RuRhAl2 in Fm-3m was studied in PBE, where its elastic constant C44 equals 116.0 GPa, its Poisson's ratio (Hill average) equals 0.256, its longitudinal speed of sound in a polycrystal equals 6.724 km/s, its transverse speed of sound in a polycrystal equals 3.850 km/s and its elastic Debye temperature equals 535.2 K.
PtCd2 in Fm-3m was studied in PBEsol, where its elastic constant C44 equals 15.19 GPa.
GeMg4O8Si in I-4, tetragonal was studied in SevenNet-0 (machine-learned potential), where its elastic constant C44 equals 61.72 GPa.
Within PBEsol, CaMgSi in P4/nmm, tetragonal (cell parameters taken from BaMgSi) is found to have an elastic constant C44 of 24.71 GPa, a Poisson's ratio (Hill average) of 0.126, a longitudinal speed of sound in a polycrystal of 5.173 km/s, a transverse speed of sound in a polycrystal of 3.383 km/s and an elastic Debye temperature of 366.9 K.
Within PET-OMat-S (machine-learned potential), PtSe3TeZn3 in P4/mmm, tetragonal is found to have an elastic constant C44 of 24.61 GPa, a Poisson's ratio (Hill average) of 0.313, a longitudinal speed of sound in a polycrystal of 3.884 km/s, a transverse speed of sound in a polycrystal of 2.026 km/s and an elastic Debye temperature of 248.2 K.
CuF2Na in P4/mmm, tetragonal was studied in PET-MAD-S 1.6 (machine-learned potential), where its elastic constant C44 equals 21.06 GPa.
W was studied in PBEsol, where its elastic constant C44 equals 151.4 GPa, its Poisson's ratio (Hill average) equals 0.292, its longitudinal speed of sound in a polycrystal equals 5.236 km/s, its transverse speed of sound in a polycrystal equals 2.839 km/s and its elastic Debye temperature equals 376.6 K. Experiment gives it a C44 of 160.83 GPa (cubic, single crystal, 297 K), a Poisson's ratio of 0.29 (bcc), a longitudinal speed of sound of 5410 m/s (polycrystal, drawn), a transverse speed of sound of 2.89 km/s (polycrystal, 295 K) and a Debye temperature of 315 K (bcc, calorimetric).
Co3Cu2Fe2Pt7 in P4mm, tetragonal was studied in EAM (force field), where its elastic constant C44 equals 90.26 GPa, its Poisson's ratio (Hill average) equals 0.373, its longitudinal speed of sound in a polycrystal equals 4.245 km/s, its transverse speed of sound in a polycrystal equals 1.908 km/s and its elastic Debye temperature equals 273.5 K.